First-principles data

We ran r2SCAN+D3(BJ)-ATM on TiSi3O8 (No. 122) (chemically ordered, I-4) and found that its calculated band gap is 4.69 eV.

We ran DFT-PBEsol on ZrNb (Cmmm) and found that its density is 7.881 g/cm³, its mean distance to the nearest neighbour is 2.921 Å, its lattice constant a is 3.363 Å, its lattice constant b is 4.777 Å, its lattice constant c is 4.830 Å and its mean distance from the Nb site to its 14 nearest neighbours is 3.126 Å.

We ran DFT-HSE06 on PbMgSe2 (lead magnesium selenide) (No. 166) and found that its calculated band gap is 1.23 eV.

We ran r2SCAN+rVV10 on a free-standing 2D crystal of TaMoS4 (tantalum molybdenum sulfide) and found that its density of states within about 0.2 eV of the Fermi level is 0.394 states/eV per atom.

We ran PET-OMAD-S (machine-learned potential) on Hf3Zr3C2N2 (No. 6) and found that its volume is 14.4 Å³ per atom.

We ran DFT-PBE on intermetallic Zr2V12GaPb11 (No. 187) and found that its volume is 19.3 Å³ per atom.

When RbAgO (rubidium silver oxide) (No. 139) is calculated with GLLB-SC, the mean electron effective mass is 0.64 electron masses.

We ran GLLB-SC on ZrGe2SiO8 (Cmmm) (-0.8% biaxial strain in the (001) plane) and found that its calculated band gap is 4.43 eV.

When wurtzite ZnSe (No. 186) is calculated with GW (G0W0@PBE), the calculated smallest direct gap is 2.338 eV. In the lab, it shows a band gap of 2.8 eV (wurtzite, 300 K, direct).

We ran PET-MAD-S 1.6+D3(BJ) (machine-learned potential) on HfPtS4 (hafnium platinum sulfide) (No. 12) and found that its volume is 20.6 Å³ per atom.

When AlBP2 (No. 160) (P = 3 GPa) is calculated with PET-OMat-S (machine-learned potential), the volume is 15.7 Å³ per atom.

When K6Si2O7 (No. 14) (+0.8% [010] uniaxial strain) is calculated with DFT-r2SCAN, the volume is 17.0 Å³ per atom. In experiments on unstrained K6Si2O7 (P21/c), the volume is 17.05 Å³/atom (diffraction).

We ran DFT-PBEsol on CsN3 (cesium nitride) (No. 123) and found that its calculated band gap is 3.82 eV.

When NbWS4 (niobium tungsten sulfide) (No. 187) (+1.6% biaxial strain parallel to (0001)) is calculated with GFN1-xTB (tight binding), the density of states within about 0.2 eV of the Fermi level is 0.774 states/eV per atom, the energy relative to the unstrained cell is 5.298 meV/atom and the mean in-plane stress, positive in tension is 2.880 GPa.

When In10GaSn (C2) is calculated with MACE-MPA-0 (machine-learned potential), the formation energy is 0.02 eV per atom.

When intermetallic Co2CuAl5 (No. 6) is calculated with DFT-PBE, the volume is 13.3 Å³ per atom.